First-principles data

At the DFT-PBEsol level, tetragonal WTiSi (space group I4mm) shows an ab-plane electron-phonon resistivity at 300 K of 35.79 μΩ cm, a ρc (phonon-limited, 300 K) of 24.67 μΩ cm, a λep of 0.352 and a mean free path le of conduction electrons at 300 K of 5.182 nm.
At the DFT-PBEsol level, tetragonal AgZn2Nb (space group P4/mmm) (lattice parameters set to NbAu2Ag values) shows an ab-plane electron-phonon resistivity at 300 K of 16.44 μΩ cm, a ρc (phonon-limited, 300 K) of 29.82 μΩ cm, a λep of 0.481 and a mean free path le of conduction electrons at 300 K of 6.595 nm.
According to DFT-PBEsol, rhombohedral Al3CoTa2 (space group R-3m) (at a pressure of 5 GPa) has an ab-plane electron-phonon resistivity at 300 K of 35.74 μΩ cm, a ρc (phonon-limited, 300 K) of 29.09 μΩ cm, a λep of 0.360 and a mean free path le of conduction electrons at 300 K of 4.129 nm.
At the DFT-PBEsol level, tetragonal Al2Ga2La (space group I4/mmm) shows an ab-plane electron-phonon resistivity at 300 K of 21.26 μΩ cm, a ρc (phonon-limited, 300 K) of 13.54 μΩ cm, a λep of 0.429 and a mean free path le of conduction electrons at 300 K of 7.661 nm.
According to DFT (r2SCAN), tetragonal Zr4Lu (space group I4/m) (lattice parameters set to ScZr4 values) has an ab-plane electron-phonon resistivity at 300 K of 65.57 μΩ cm, a ρc (phonon-limited, 300 K) of 67.08 μΩ cm, a λep of 1.313 and a mean free path le of conduction electrons at 300 K of 1.532 nm.
According to DFT (r2SCAN), hexagonal Ta5HfN6 (space group P-6m2) has an ab-plane electron-phonon resistivity at 300 K of 27.91 μΩ cm, a ρc (phonon-limited, 300 K) of 130.9 μΩ cm, a λep of 0.215 and a mean free path le of conduction electrons at 300 K of 13.94 nm.
According to DFT (r2SCAN), hexagonal ZnPd3 (space group P-6m2) (lattice parameters set to Cu3Zn values) has an ab-plane electron-phonon resistivity at 300 K of 2.663 μΩ cm, a ρc (phonon-limited, 300 K) of 3.624 μΩ cm, a λep of 0.131 and a mean free path le of conduction electrons at 300 K of 29.27 nm.
At the DFT (r2SCAN) level, HfRhPtZn (space group I-4m2) shows an ab-plane electron-phonon resistivity at 300 K of 32.45 μΩ cm, a ρc (phonon-limited, 300 K) of 3.612 μΩ cm, a λep of 0.208 and a mean free path le of conduction electrons at 300 K of 15.33 nm.
At the DFT (r2SCAN) level, tetragonal AlHf4P (space group I422) shows an ab-plane electron-phonon resistivity at 300 K of 38.09 μΩ cm, a ρc (phonon-limited, 300 K) of 24.39 μΩ cm, a λep of 0.229 and a mean free path le of conduction electrons at 300 K of 9.439 nm.
According to DFT (r2SCAN), hexagonal WZrGe (space group P-62m) (lattice parameters set to TiWGe values) has an ab-plane electron-phonon resistivity at 300 K of 199.8 μΩ cm, a ρc (phonon-limited, 300 K) of 43.53 μΩ cm, a λep of 0.937 and a mean free path le of conduction electrons at 300 K of 1.657 nm.
According to DFT-PBEsol, tetragonal Co2LaB2 (space group I4/mmm) (at a pressure of 3 GPa) has an ab-plane electron-phonon resistivity at 300 K of 23.72 μΩ cm, a ρc (phonon-limited, 300 K) of 13.78 μΩ cm, a λep of 0.316 and a mean free path le of conduction electrons at 300 K of 7.611 nm. As measured, Co2LaB2 (I4/mmm) at ambient pressure has a resistivity of 70 μΩ cm (polycrystal, 300 K, DC four-probe).
According to DFT (r2SCAN), tetragonal GaPdRuTi (space group I-4m2) (lattice parameters set to ZrRuPdGa values) has an ab-plane electron-phonon resistivity at 300 K of 192.2 μΩ cm, a ρc (phonon-limited, 300 K) of 11.89 μΩ cm, a λep of 0.374 and a mean free path le of conduction electrons at 300 K of 5.801 nm.
At the DFT (r2SCAN) level, tetragonal Cu3YGe (space group P4mm) (lattice parameters set to YPt3Ge values) shows an ab-plane electron-phonon resistivity at 300 K of 77.53 μΩ cm, a ρc (phonon-limited, 300 K) of 72.24 μΩ cm, a λep of 1.426 and a mean free path le of conduction electrons at 300 K of 1.801 nm.
According to DFT (r2SCAN), trigonal AlZnNiZr (space group P-3m1) (lattice parameters set to ZrNiAuAl values) has an ab-plane electron-phonon resistivity at 300 K of 99.32 μΩ cm, a ρc (phonon-limited, 300 K) of 89.48 μΩ cm, a λep of 0.611 and a mean free path le of conduction electrons at 300 K of 3.722 nm.
At the DFT (r2SCAN) level, trigonal Al8HfZr3 (space group P3m1) (remark: doubtful) shows an ab-plane electron-phonon resistivity at 300 K of 39.15 μΩ cm, a ρc (phonon-limited, 300 K) of 31.73 μΩ cm, a λep of 0.138 and a mean free path le of conduction electrons at 300 K of 12.89 nm.
According to DFT (r2SCAN), tetragonal Al5RuTi (space group P4/mmm) has an ab-plane electron-phonon resistivity at 300 K of 16.01 μΩ cm, a ρc (phonon-limited, 300 K) of 14.55 μΩ cm, a λep of 0.304 and a mean free path le of conduction electrons at 300 K of 9.018 nm.